Simulation summary

When Cd4MgO5 (space group No. 87) (under biaxial strain of -2% in the (100) plane) is calculated with SevenNet-0 (machine-learned potential) (remark: without LO-TO splitting), the highest-frequency Γ mode without LO–TO splitting is 425 1/cm.
When SnGe6Si (space group No. 156) (at p = 1.5 GPa) is calculated with PET-MAD-S 1.6 (machine-learned potential) (remark: without LO-TO splitting), the highest-frequency Γ mode without LO–TO splitting is 376 1/cm.
We ran r2SCAN+D3(BJ) on hexagonal Sb2Te (under biaxial strain of +3% in the (0001) plane, other dimensions fixed) (remark: without LO-TO splitting) and found that its highest-frequency Γ mode without LO–TO splitting is 166 1/cm. As measured, Sb2Te (P-3m1) has a highest zone-centre phonon of 162 cm⁻¹ (film, Raman at room temperature).
When Ru4WTi3 (space group No. 123) is calculated with PBEsol (remark: without LO-TO splitting), the highest-frequency Γ mode without LO–TO splitting is 350 1/cm.
When GaBr (space group No. 12) is calculated with rVV10 (remark: doubtful: differences from other cells or methods may come from unequal k-meshes, smearings or other settings; without LO-TO splitting), the highest-frequency Γ mode without LO–TO splitting is 297 1/cm.
We ran PBEsol on Ra2AsI (space group R-3m) (-3% uniaxial strain along [11-20], other dimensions held) (remark: without LO-TO splitting) and found that its highest-frequency Γ mode without LO–TO splitting is 135 1/cm.
We ran r2SCAN+D3(BJ) on Au2BrI (space group No. 101) (remark: without LO-TO splitting) and found that its highest-frequency Γ mode without LO–TO splitting is 225 1/cm.
When K3SeO4H (space group No. 215) is calculated with r2SCAN (remark: without LO-TO splitting), the highest-frequency Γ mode without LO–TO splitting is 854 1/cm.
When LaInS2 (space group R-3m) is calculated with optB88-vdW (remark: without LO-TO splitting), the highest-frequency Γ mode without LO–TO splitting is 236 1/cm.
We ran r2SCAN on CaRbCsCl4 (space group No. 107) (remark: without LO-TO splitting) and found that its highest-frequency Γ mode without LO–TO splitting is 292 1/cm.
We ran r2SCAN on MgInAlSe4 (space group I-4) (+1% biaxial strain in the (110) plane) (remark: without LO-TO splitting) and found that its highest-frequency Γ mode without LO–TO splitting is 362 1/cm.
We ran vdW-DF-cx on AuHfSc2 (space group No. 123) (remark: without LO-TO splitting) and found that its highest-frequency Γ mode without LO–TO splitting is 220 1/cm.
When B19 PdTi (space group No. 51) is calculated with optB88-vdW (remark: without LO-TO splitting), the highest-frequency Γ mode without LO–TO splitting is 244 1/cm.
When CsN3 (space group No. 123) is calculated with PBEsol (remark: without LO-TO splitting), the highest-frequency Γ mode without LO–TO splitting is 2137 1/cm. As measured, CsN3 (I4/mcm) has a highest zone-centre phonon of 2022 cm⁻¹ (azide antisymmetric stretch (nu3), infrared active).
We ran rVV10 on SnTe (space group No. 166) (remark: without LO-TO splitting) and found that its highest-frequency Γ mode without LO–TO splitting is 155 1/cm.
When W (space group Pm-3n) (+0.5% uniaxial strain along [110]) is calculated with HSE06 (remark: without LO-TO splitting), the highest-frequency Γ mode without LO–TO splitting is 249 1/cm.